r²SCAN+rVV10 gives Ti2Ga2Al in P4/m a bulk modulus of 123 GPa.

r²SCAN predicts that LaRhGe3 in I4mm has a net moment of 0.00 μB/atom.

r²SCAN predicts that Sc₈C₂N₃ in C2/m, monoclinic has a surface energy of the lowest termination of the easiest face of 1.40 J/m² and a work function of the lowest termination of the easiest face of 4.42 eV.

optB86b-vdW gives PdTa₂S₆ in C2/m, monoclinic a volume of 19.4 Å³/atom. Measurements on PdTa2S6 (C2/m) find a volume of 19.25 Å³/atom (diffraction).

r²SCAN+U+rVV10 predicts that ZrSiO₃ in R-3, rhombohedral has a shear modulus of 52 GPa and a Young's modulus of 135 GPa.

r²SCAN gives ZrTl₂Te₃ in P2₁/m, monoclinic (remark: no self-trapped carrier was found) an electron self-trapping energy of 0.00 eV and a self-trapping energy of an electron on a metal or metalloid of 0.00 eV.

r²SCAN gives a (001) slab of CaYO₄ in Cm, monoclinic (remark: may be polar) a surface energy of 0.62 J/m2.

RPBE gives the (10-11) surface of Fe6CoGe in R-3m (slab: large) an adsorption energy of H by RPBE of -0.57 eV, an adsorption energy of CH3 by RPBE of 0.58 eV and an adsorption energy of H less that of CH3 by RPBE of -1.14 eV.

HSE predicts that ordered Mg₀.₅Hg₀.₅Se in I-42d, tetragonal has a calculated least direct gap of 1.66 eV and a calculated band gap with spin-orbit coupling of 1.54 eV.

r²SCAN+rVV10 predicts that TiCd₃Hg₈Te₁₂ in P1, triclinic has a volume of 34.5 Å³/atom.

r²SCAN+rVV10 gives CsAsTe₂ in P2₁/c, monoclinic a net moment of 0.00 μB/atom.

HSE predicts that LaTaON2 in Fmmm has a calculated band gap of 1.62 eV. In the lab, LaTaON2 (perovskite) shows an optical gap of 2.0 eV (powder, 298 K, diffuse reflectance onset).

r²SCAN+rVV10 predicts that CuSr₂O₂Cl in R-3m, rhombohedral has a depth of the self-trapped hole's level of 1.07 eV and a hole self-trapping energy of 0.49 eV.

r²SCAN+U predicts that MoTl₂F₅ in C2/c, monoclinic has an energy of formation of -2.40 eV/atom.

r²SCAN predicts that GaRh₂ in Pnma, orthorhombic has an energy of formation of -0.49 eV/atom.

r²SCAN+rVV10, against HSE06's band edges gives the H interstitial in ordered CdTe₀.₈₇₅Se₀.₁₂₅ in F-43m, cubic a defect's deepest level, from the nearer band edge of 0.29 eV, a defect's donor level, below the conduction-band bottom of 0.29 eV, a defect's acceptor level, above the valence-band top of 1.10 eV and a formation energy of interstitial H⁺ at the valence-band top of 0.97 eV.